We ran r²SCAN+D3 on Zn3As2 (P42/nmc, No. 137) and found that its volume is 19.9 Å³ per atom. When it is measured, the volume is 20.33 Å³/atom (diffraction). When Li3NiCoMnO6 (C2, No. 5) is calculated with AM05, the computed least direct gap is 0.80 eV. We ran revPBE on α-ThSi2-type LaSi2 and found that its lattice constant a is 4.365 Å and its lattice constant c is 13.939 Å. Experiment gives it a = 4.31 Å. When ZnAs (Pbca) is calculated with r²SCANh, the energy of formation is -0.22 eV per atom. When stibiocolumbite (NbSbO4) is calculated with DFT-PBE, the electronic permittivity is 5.89. We ran LAK on VMoO5 (P4/n, No. 85) and found that its volume is 13.5 Å³ per atom. In experiments on it, the volume is 13.30 Å³/atom (diffraction). When Tl2CdSnSe4 (I-42m) is calculated with optB86b-vdW, the energy of formation is -0.45 eV per atom. We ran PBE+D3 on chalcanthite (CuSO4·5H2O) and found that its lattice constant a is 5.964 Å, its lattice constant b is 6.004 Å, its lattice constant c is 10.866 Å, its cell angle α is 77.79 degrees, its cell angle β is 82.43 degrees and its cell angle γ is 73.32 degrees. In experiments on CuSO4·5H2O (P-1), a = 5.968, b = 6.096, c = 10.637 Å (single crystal, 100 K, single-crystal X-ray diffraction, on the paper's own axes). We ran BEEF-vdW on bertrandite (Be4Si2O7(OH)2) and found that its elastic constant C33 is 230 GPa, its elastic constant C44 is 90.4 GPa and its elastic constant C66 is 61.1 GPa. When infinite-layer LaNiO2 is calculated with DFT-r2SCAN, the elastic constant C33 is 260 GPa, the elastic constant C44 is 46.7 GPa and the elastic constant C66 is 90.1 GPa. When Na2Ti6O13 (C2/m, No. 12) is calculated with DFT (LDA), the lattice constant a is 14.839 Å, the lattice constant b is 3.691 Å, the lattice constant c is 9.084 Å and the cell angle β is 98.41 degrees. We ran rev-vdW-DF2 on covellite CuS and found that its lattice constant a is 3.789 Å and its lattice constant c is 16.405 Å. In experiments on CuS (P63/mmc), a = 3.8 Å.